First-principles data

According to HISS, Co4HfNbSi4 [Cmmm] has a volume of 12.5 Å³/atom.
According to GGA-PBEsol, ScIr$_2$Ga [Fm-3m] (-2% (110) biaxial strain) has a volume of 14.4 Å³/atom.
According to r²SCAN, Hf$_2$NiS$_4$ [Cm] has a volume of 19.0 Å³/atom.
Experiment gives unstrained ZnTe (P63mc) a volume of 27.59 Å³/atom (diffraction). At the r2SCAN+D3(BJ) level, wurtzite ZnTe [P6$_3$mc] (+1.5% strain applied along the [0001] axis) shows a volume of 28.0 Å³/atom.
At the r²SCAN level, In$_4$PAs$_2$Sb [R3m] shows a volume of 29.4 Å³/atom.
According to r²SCAN, Al4N3P [P-43m] (at 12 GPa) has a volume of 11.8 Å³/atom.
According to MACE-MPA-0 (machine-learned potential), CuIn$_2$AsSe$_2$ [I-4m2] (+3% (001) biaxial strain) has a volume of 27.4 Å³/atom.
According to HSE, MgTiGa$_2$ [P4/mmm] (-0.8% strain applied along the [001] axis) has a volume of 16.2 Å³/atom.